Cd2Sn3O8 (space group C2/m); PBE0@PBE; computed electronic band gap: 3.54 eV
InGaP2 (space group P3m1), (11-20) surface, 8.1 Å film; PBE; surface energy per unit area: 0.50 J/m^2
triclinic InGaAl2Sb4 (space group P1, #1), tin dopant on an aluminum site (Sn_{Al}) (site 2 of 2), 1 in 8; MACE-MPA-0 (machine-learned potential); substitution energy: 0.56 eV
η2-AlCu (space group C2/m), (100) surface, 10.8 Å film; EAM (force field); surface energy per unit area: 1.61 J/m^2
hexagonal LaCu2 (space group P6/mmm, #191); SevenNet-0 (machine-learned potential); cell volume per atom: 20.6 Å³/atom [measured: volume = 20.81 Å³/atom (diffraction)]
monoclinic Nb4As3P (space group C2, #5), selenium dopant on an arsenic site (Se_{As}) (site 2 of 2), 1 in 12; r2SCAN+SOC (remark: doubtful: it includes the strain energy of another functional's geometry); substitution energy: -0.02 eV
SiO2, (110) film, about 12 Å thick; LDA; EA: 4.24 eV
(10-10) trigonal PtCu5 surface (space group P-3m1, #164), 9.1 Å film; SevenNet-l3i5 (machine-learned potential); surface energy per unit area: 1.57 J/m^2
(010) monoclinic LiSbSe2 surface (space group Cm, #8), 8.6 Å film; PBE; mean nearest-neighbour distance: 2.587 Å; separation of the film's two opposite outermost atomic planes: 5.640 Å; minimum nearest-neighbour distance: 2.511 Å
SnGe3 (space group R3m), (11-20) surface, 6.4 Å film, hydrogen-capped; r2SCAN; ionization energy: 4.81 eV
(11-20) trigonal Ga3PAs2 surface (space group P3m1, #156), 5.9 Å film; PBEsol; computed electronic band gap: 0.20 eV
(11-20) trigonal CdZnTe2 surface (space group P3m1, #156), 4.5 Å film; HSE06; computed Eg (direct): 3.195 eV
rhombohedral YIn2AlO6 (space group R3, #146), neutral oxygen vacancy (V_{O}) (site 2 of 2), 40-atom cell; RPBE; computed width of the largest electronic gap close to EF: 1.862 eV; computed electronic gap between occupied and empty levels: 1.862 eV
(0001) alpha-gallium(III) oxide surface (space group R-3c, #167), 9.0 Å film; LDA; EA: 4.38 eV [measured: Ga2O3 (β): electron affinity = 4 eV (bulk)]
(0001) hexagonal ScZn3 surface (space group P63/mmc, #194), 4.4 Å film; PBE (remark: doubtful); electronic density of states near the Fermi level (within about 0.2 eV): 1.103 states/eV per atom
orthorhombic Al3NPAs (space group Imm2, #44); HSE06; computed width of the largest electronic gap close to EF: 1.201 eV; computed electronic gap between occupied and empty levels: 1.201 eV